| crystal | space group | expt. | method | result |
|---|---|---|---|---|
| Pb5MgSe6 | C2/m | - | GFN1-xTB (tight binding) | shear modulus (Hill average) 39.15 GPa; Young's modulus (Hill average) 101.6 GPa; Poisson's ratio (Hill average) 0.298; longitudinal speed of sound in a polycrystal 4.001 km/s; transverse speed of sound in a polycrystal 2.148 km/s; elastic Debye temperature 244.1 K |
| AsBaP | P2₁/m, monoclinic | - | PET-MAD-S 1.6 (machine-learned potential) | shear modulus (Hill average) 20.69 GPa; Young's modulus (Hill average) 53.29 GPa; Poisson's ratio (Hill average) 0.288; longitudinal speed of sound in a polycrystal 3.782 km/s; transverse speed of sound in a polycrystal 2.065 km/s; elastic Debye temperature 226.5 K |
| MgGeTe2 | P4/mmm | - | vdW-DF-cx | shear modulus (Hill average) 33.79 GPa; Young's modulus (Hill average) 82.95 GPa; elastic constant C11 104.0 GPa; elastic constant C12 49.59 GPa; elastic constant C13 7.04 GPa; elastic constant C33 122.9 GPa |
| Pd₄Tl₃ | R3̄, rhombohedral | - | PET-OMAD-S (machine-learned potential) | shear modulus (Hill average) 26.31 GPa; Young's modulus (Hill average) 73.38 GPa; elastic constant C11 158.7 GPa; elastic constant C12 110.7 GPa; elastic constant C13 77.00 GPa; elastic constant C33 196.3 GPa |
| MgO₃Ti perovskite | Pnma, orthorhombic | MgO3Ti (R-3): Debye temperature 687 K (from elastic constants, from the density and sound velocities measured by Liebermann); MgO3Ti (ilmenite structure, R-3): longitudinal speed of sound 8.38 km/s (polycrystal), transverse speed of sound 4.49 km/s (polycrystal) | rigid-ion Morse (force field) | shear modulus (Hill average) 105.0 GPa; Young's modulus (Hill average) 264.9 GPa; Poisson's ratio (Hill average) 0.262; longitudinal speed of sound in a polycrystal 9.070 km/s; transverse speed of sound in a polycrystal 5.149 km/s; elastic Debye temperature 788.9 K |
| GeSn₂Ti₃Zr₃ | P6̄2m, hexagonal | - | PET-OMat-S (machine-learned potential) | shear modulus (Hill average) 59.84 GPa; Young's modulus (Hill average) 152.3 GPa; elastic constant C11 185.2 GPa; elastic constant C12 74.14 GPa; elastic constant C13 83.72 GPa; elastic constant C33 154.2 GPa |
| NaIrS2 | P-3m1 | - | MACE-MPA-0+D3(BJ) (machine-learned potential) | shear modulus (Hill average) 31.41 GPa; Young's modulus (Hill average) 80.40 GPa; elastic constant C11 149.9 GPa; elastic constant C12 53.85 GPa; elastic constant C13 21.12 GPa; elastic constant C33 86.86 GPa |
| C₂CoMn | Pm, monoclinic | - | PET-OMat-S (machine-learned potential) | shear modulus (Hill average) 57.34 GPa; Young's modulus (Hill average) 157.1 GPa; Poisson's ratio (Hill average) 0.370; longitudinal speed of sound in a polycrystal 6.331 km/s; transverse speed of sound in a polycrystal 2.878 km/s; elastic Debye temperature 477.7 K |